## Cd2SSe (P-4m2, tetragonal)
MACE-MPA-0 (machine-learned potential) results
remark: without LO-TO splitting
top zone-centre optical mode: 227 cm-1

## Cd2CaP2 (P-3m1, trigonal), uniaxial strain ∥ [11-20]: +1.6%
DFT (PBEsol) results
remark: without LO-TO splitting
top zone-centre optical mode: 255 cm-1

## tetragonal SrC2, uniaxial strain ∥ [110]: +1.5%
r2SCAN meta-GGA results
remark: without LO-TO splitting
top zone-centre optical mode: 1907 cm-1
expt.: unstrained SrC2 (I4/mmm): highest zone-centre phonon = 1850 cm⁻¹ (powder)

## AlGaInSb3 (P3m1, trigonal)
PET-OMat-S (machine-learned potential) results
remark: without LO-TO splitting
top zone-centre optical mode: 302 cm-1

## ZnSe (F-43m, cubic), constrained to the ZnS lattice
DFT (PBEsol) results
remark: without LO-TO splitting
top zone-centre optical mode: 269 cm-1
expt.: unstrained ZnSe (zinc blende, F-43m): highest zone-centre phonon = 205 cm⁻¹ (powder, 300 K, Raman scattering)

## WMgCd2O6 (I4/m, tetragonal)
LDA+U results
remark: without LO-TO splitting
top zone-centre optical mode: 883 cm-1

## B1 LiCl
DFT-LDA results
remark: without LO-TO splitting
top zone-centre optical mode: 229 cm-1
expt.: LiCl (Fm-3m): highest zone-centre phonon = 201 cm⁻¹ (film, far-infrared transmission)

## HfPtS4 (P2/m)
PBE+D3(BJ) results
remark: without LO-TO splitting
top zone-centre optical mode: 347 cm-1

## Sn2ZnNi (P-3m1, trigonal), -3% (0001) biaxial strain
DFT-LDA results
remark: without LO-TO splitting
top zone-centre optical mode: 237 cm-1

## Pb2SSe (R-3m, rhombohedral)
PET-OMAD-S (machine-learned potential) results
remark: without LO-TO splitting
top zone-centre optical mode: 179 cm-1

## AlN, sheet
DFT (PBE) results
remark: without LO-TO splitting
top zone-centre optical mode: 856 cm-1

## VWCr2N4 (P3m1, trigonal)
MACE-MPA-0 (machine-learned potential) results
remark: without LO-TO splitting
top zone-centre optical mode: 551 cm-1

## B2AsSb (P-4m2, tetragonal)
DFT-LDA results
remark: without LO-TO splitting
top zone-centre optical mode: 684 cm-1

## PtTe2 (P-3m1, trigonal), -1.5% equibiaxial strain in (10-10), other strain components zero
DFT (PBE) results
remark: without LO-TO splitting
top zone-centre optical mode: 168 cm-1

## ZnGa3 (Pm-3m, cubic)
DFT (PBEsol) results
remark: without LO-TO splitting
top zone-centre optical mode: 165 cm-1

## 2H-CoAgO2 (P6_3/mmc, hexagonal), +2.25% (0001) biaxial strain
DFT (PBEsol) results
remark: without LO-TO splitting
top zone-centre optical mode: 643 cm-1